r2SCAN run on monoclinic Sn5Ge4Si3 [#8], bismuth-on-tin substitution (Bi_Sn) (next to 1 Ge and 3 Sn), on 1 of 15 sublattice sites finished: substitutional energy = 0.67 eV
r2SCAN run on LaZrGe [I4/mmm], neutral La vacancy, 30-atom cell, from the pure elements finished: defect formation enthalpy ΔH_f = 2.63 eV
LDA run on MgPdF6 [R-3], (10-10) surface, 4.3 Å film finished: EA = 8.23 eV
r2SCAN run on orthorhombic Nb5Si2P [#69], zinc-on-silicon substitution (Zn_Si), on 1 of 8 sublattice sites finished: lattice parameter along the a axis = 9.249 Å, cell parameter along the b axis = 9.251 Å, unit-cell edge length c = 11.86 Å, average of the 9 shortest interatomic distances from the doping site = 2.608 Å, change in cell volume per atom = 0.255 %
HSE06 run on orthorhombic Ag2Cu [#69] finished: calculated VBM–CBM gap = 0.00 eV
WC run on tau-MnAl [P4/mmm], Cd substituting for Al, 1 in 16 finished: electronic density of states near the Fermi level (within about 0.4 eV) = 0.624 states/eV per atom, spin polarization near the Fermi level = -35.43 %, largest local magnetic moment (spin contribution) = 2.565 Bohr magnetons
r2SCAN run on rhombohedral Cd4ZnO5 [#160] finished: minimum optical phonon frequency ω_min at the Γ point (imaginary modes negative) = 26.26 1/cm
r²SCAN+rVV10 run on orthorhombic AgCuIn2Bi2 [#22], neutral bismuth-on-silver antisite defect (Bi_Ag), 36-atom supercell finished: electronic density of states near the Fermi level (within about 0.4 eV) = 0.361 states/eV per atom
SCAN run on tetragonal Ca2Rh3PtSn4 [#115], neutral rhodium monovacancy (V_Rh) (5-fold site), 30-atom cell, chemical potentials of the pure elements (remark: doubtful: it includes the strain energy of another functional's geometry) finished: defect formation enthalpy ΔH_f = 1.23 eV
HSE06 run on monoclinic SnPSe3 [#7], tellurium-on-selenium substitution (Te_Se) (site 6 of 6), doped with 4.17% tellurium (remark: doubtful: the cells may differ in a second way, such as a distortion that only some of them made, so their differences needn't come from the stated change) finished: calculated width of the largest electronic gap close to E_F = 1.834 eV, calculated HOMO-LUMO energy gap ΔE_HL = 1.834 eV [measured: undoped SnPSe3 (Pc): band gap = 2.0 eV (77 K)]
HSE06 run on La2BiSbO4Te2 [Amm2] finished: calculated VBM–CBM gap = 1.29 eV
r2SCAN run on monoclinic VPd2 [#12] finished: electronic density of states near the Fermi level (within about 0.4 eV) = 0.805 states/eV per atom
PET-OMAD-S (machine-learned potential) run on ScV2Ga4 [I4/mmm] finished: V/N = 15.1 Å³ per atom
SevenNet-0 (machine-learned potential) run on tetragonal Rb2NiBr4Cl2 [#139], platinum-on-nickel substitution (Pt_Ni), on 1 of 4 sublattice sites (remark: doubtful: it relaxed to a cell whose proportions differ from the given one's by over 8%) finished: substitutional energy = -0.94 eV
r²SCAN+D3(BJ)-ATM run on tetragonal Mg3Sc4Rh [#123], (110) facet, slab thickness = 6.9 Å (remark: doubtful: it includes the strain energy of another functional's geometry) finished: surface energy = 1.31 J/m2
PBEsol run on tetragonal RhAg8 [#139], (001) facet, slab thickness = 4.1 Å finished: electron work function = 4.70 eV